{"compound": "Ba2GaSe4", "space_group": "P21/c", "system": "on the r2SCAN+rVV10 structure", "method": "B3LYP", "calculated least direct gap [eV]": 2.32, "measured": "band gap 1.63 eV (UV/vis/NIR diffuse reflectance)"}
{"compound": "magnetite (Fe3O4)", "space_group": "Fd-3m", "method": "r2SCAN+U", "calculated least direct gap [eV]": 0.58}
{"compound": "tetragonal GaAgS2", "system": "geometry optimized with r2SCAN", "method": "PBEsol-1/2", "calculated least direct gap [eV]": 2.43, "measured": "band gap 2.62 eV (298 K)"}
{"compound": "monoclinic GaTlSe2", "system": "after r2SCAN+rVV10 structural relaxation", "method": "G₀W₀@r2SCAN, plus r2SCAN's shift by spin-orbit coupling", "calculated least direct gap [eV]": 2.16}